When La2AlSi in P21/m is calculated with DFT (r2SCAN), the volume is 27.7 Å³/atom.

We ran DFT (r2SCAN) on MgFe3O5 in Cmcm (remark: not the ground state) and found that its volume is 9.8 Å³/atom.

We ran MACE-MPA-0 (machine-learned potential) on MnFe5CoGe in Pm and found that its volume is 11.8 Å³/atom.

When Mg2AgF5 in Cmcm is calculated with DFT (r2SCAN), the volume is 12.4 Å³/atom.

When Al2SiSe in I-42d is calculated with MS-PBEl, the volume is 23.8 Å³/atom.

We ran PET-OMat-S (machine-learned potential) on Pt2NiIn4 in R-3m and found that its volume is 21.0 Å³/atom.

When Ti5Ta in P-62m is calculated with PET-OMat-S (machine-learned potential), the volume is 17.4 Å³/atom.

We ran DFT-PBEsol on Al2Se2Te in I41md and found that its volume is 27.9 Å³/atom.

When AuIn in P6_3/mmc is calculated with hybrid DFT (HSE06), the volume is 22.5 Å³/atom.

We ran DFT-PBEsol on Na5AuBr2Cl2 in C2/m and found that its volume is 24.4 Å³/atom.

We ran DFT (r2SCAN) on TiPdAu in I4mm and found that its volume is 16.0 Å³/atom.

When CaO2 in Pa-3 is calculated with SevenNet-l3i5 (machine-learned potential), the volume is 13.6 Å³/atom.

We ran DFT (r2SCAN) on CdO in P6_3/m and found that its volume is 19.9 Å³/atom. When CdO (Fm-3m) is measured, the volume is 12.94 Å³/atom (diffraction).

When Li4LaSb3O8 in I4mm is calculated with DFT-PBEsol, the volume is 13.3 Å³/atom.

We ran DFT (r2SCAN) on CaSn2 in R-3m and found that its volume is 31.6 Å³/atom.

When SrSiAs2 in I-42d is calculated with DFT (r2SCAN), the volume is 25.5 Å³/atom.